First-principles data

[r2SCAN-L] AgCu3In2 (P3m1): density of states within about 0.2 eV of the Fermi level = 0.340 states/eV per atom
[mBJ] CdGaPSe (R3m): mean electron mass = 0.15 m_e
[GGA-PBEsol] K5CuSbAs (R3m): calculated smallest direct gap = 0.895 eV
[optB88-vdW] TiIrRhIn (I-4m2), +1% biaxial strain in the (001) plane: density of states within about 0.2 eV of the Fermi level = 0.338 states/eV per atom, mean Fermi velocity = 5.455 10⁵ m/s, energy relative to the unstrained cell = 2.493 meV/atom, mean in-plane stress, positive in tension = 2.357 GPa
[vdW-DF-cx] Ag2ZnSnS4 (silver zinc tin sulfide) (I-42m): volume = 22.5 Å³/atom
[GGA-PBEsol] NbWRu6Si4 (I4/mmm), under 6 GPa pressure: volume = 12.9 Å³/atom
[HLE17] Ag2O3 (Fdd2), +3% uniaxial strain along [001]: calculated smallest direct gap = 0.866 eV
[WC] CsLiZnO2 (P3m1): volume = 14.5 Å³/atom
[G0W0+BSE] RbBa2TaO5 (Immm): binding energy of the lowest direct exciton = 0.825 eV, energy of the lowest bright exciton = 4.671 eV, refractive index at 589 nm with excitons = 2.070
[HSE06 hybrid DFT] AuCuGa2O4 (P-6m2): volume = 11.5 Å³/atom
[r2SCAN meta-GGA] In3P2As (Pmm2): mean electron mass = 0.05 m_e
[PBEsol on HSE06 bands + spin-orbit coupling] Zn3S2Se (I-4m2) (remark: doubtful): hole mobility at 300 K (in the basal plane) = 64.53 cm²/(V s), hole mobility at 300 K (along c) = 44.09 cm²/(V s), hole mobility at 300 K (in the strained plane, on average) = 54.31 cm²/(V s), hole mobility at 300 K (normal to the strained plane) = 64.53 cm²/(V s)
[PET-MAD-S 1.6 (machine-learned potential)] Au2B (Pnnm) (remark: doubtful: it relaxed to a cell whose proportions differ from the given one's by over 8%): highest zone-centre vibration of the computed cell = 492.6 cm⁻¹
[GGA-PBEsol] Cu3In2AlO6 (C2/m): lowest optical phonon at the zone centre (negative if imaginary) = 54.39 cm⁻¹
[optB86b-vdW] HfNbC (Pmn21): energy of formation = -0.62 eV/atom
[GFN1-xTB (tight binding)] B1 gallium nitride, +1% uniaxial deformation along [001]: energy relative to the unstrained cell = 0.645 meV/atom, uniaxial stress, positive in tension = 1.634 GPa
[PET-MAD-S 1.6 (machine-learned potential)] ordered In0.5Ga0.5Sb (P-4m2), shear strain of +3.6% between the [110] and [001] directions (remark: without LO-TO splitting): top optical phonon = 212 cm-1
[MS-PBEl] TiTa3Si2 (Fmm2), +1% (001) biaxial strain: density of states within about 0.2 eV of the Fermi level = 0.599 states/eV per atom
[r2SCAN meta-GGA] GaAl2B2As5 (R3m): lowest optical phonon at the zone centre (negative if imaginary) = 55.23 cm⁻¹, mean lattice thermal conductivity at 300 K = 28.38 W/(m K), lattice thermal conductivity across the c axis at 300 K = 33.52 W/(m K), mean lattice thermal conductivity at 300 K with a single isotope of each element = 28.86 W/(m K)
[HSE06 hybrid DFT] Au4Al3 (I4/mmm): density of states within about 0.2 eV of the Fermi level = 0.102 states/eV per atom
[r2SCAN meta-GGA] WPtAu (P4/nmm): energy of formation = -0.12 eV/atom
[AFQMC] 3C-gallium phosphide: cohesive energy = 3.765 eV/atom; vs measured: cohesive energy 168.8 kcal/mol (sphalerite, heat of atomization from formation and evaporation heats)
[GW (G₀W₀@HSE06)] ordered Sn0.25Ge0.75S (Pm), -1.2% (001) biaxial strain: calculated band gap = 1.42 eV; vs measured: Sn0.25Ge0.75S (Pnma): band gap 1.4 eV (nanostructure, diffuse reflectance)
[r2SCAN meta-GGA] NaLuSb2O6 (R3) (remark: doubtful: two programs disagree under PBEsol): lattice constant c = 16.34 Å, mean distance from the Sb site to its 6 nearest neighbours = 2.254 Å